First-principles data

MoW3S2Se6, 2D form, in-plane εxx = εyy = +1% by GGA-PBEsol → electron band mass 0.39 m0
Cu4PtNi2Al in R-3m by GGA-PBEsol → N(E) within ~0.2 eV of EF 0.509 states/eV per atom
ZrGeO4 in R-3m, +3.6% shear strain between [1-100] and [0001] by LDA → calculated direct band gap 4.448 eV
Li4PbN2 in I41/amd by PBE+D3(BJ) (remark: doubtful: it includes the strain energy of another functional's geometry) → E_form -0.21 eV per atom
MoCo2 in Fd-3m by GGA-PBEsol → N(E) within ~0.2 eV of EF 1.704 states/eV per atom, spin polarisation in the vicinity of the Fermi level -17.00 %, largest on-site spin moment 0.517 Bohr magnetons
InGaPAs in R3m by revPBE → V/N 25.7 Å³ per atom
Fe2SbBr in R-3m by GGA-PBEsol → density ρ 6.408 g/cm^3, mean distance to the closest neighbouring atom 2.651 Å, a-axis length 4.107 Å, c-axis length 16.68 Å, avg. NN distance at the Sb site (6 neighbors) 2.508 Å
scrutinyite-type stannic oxide by rigid-ion Morse (force field) → V/N 11.8 Å³ per atom; vs measured: SnO2 (P42/mnm): volume = 11.92 Å³/atom (diffraction)
2H-silver cobaltite by r²SCAN → lowest zone-centre optic mode frequency (negative when imaginary) 38.68 cm-1
cadmium indium selenide in C2 by GGA-PBE → V/N 30.4 Å³ per atom
InAlPAs in Pmm2 by GGA-PBEsol → d_max from As to its first coordination shell 2.601 Å
Al2B4N3P3 in Amm2 by r²SCAN+rVV10 → electron band mass 0.64 m0